Ta$_4$N$_5$ (#87) by GGA-PBEsol => mean density of states in a window of roughly ±0.2 eV centred on E$_F$ 0.173 states/eV per atom
R-phase NiTi (#147), uniaxial strain ε = +1% along [0001] by EAM (force field) (remark: doubtful) => mean atomic volume 14.2 Å3/atom; vs experimental value: unstrained NiTi (P-3): volume = 13.66 Å³/atom (diffraction)
Pb$_6$STe$_5$ (#12), (010)-plane biaxial strain: +1% by r²SCAN => first-shell S bond distance (max.) 3.100 Å, lattice strain perpendicular to the (010) planes -0.701 %
InN (#136) by HSE => theoretical min. direct gap 0.821 eV, hole effective mass m$_h$* harmonically averaged over directions 0.221 mₑ; vs experimental value: InN (P63mc): band gap = 0.7 eV (photoluminescence)
RbBeP (#194) by PBEsol+D3 => isotropic shear modulus μ (Hill approximation) 33.93 GPa, Hill-averaged Young's modulus 81.57 GPa, C$_{11}$ 126.1 GPa, C$_{12}$ 30.50 GPa, C$_{13}$ 6.36 GPa
Au (Fm-3m), +1.5% biaxial strain in the (111) plane by HSEsol => mean density of states in a window of roughly ±0.2 eV centred on E$_F$ 0.232 states/eV per atom, mean Fermi velocity ⟨v$_F$⟩ 16.50 10⁵ m/s
W5Al2C3 (R-3m), -1.5% biaxial strain in the (11-20) plane by r²SCAN => mean atomic volume 12.6 Å3/atom
Cu$_2$Al$_2$SeTe$_3$ (#5) by GGA-PBEsol => formation energy per atom -0.36 eV atom⁻¹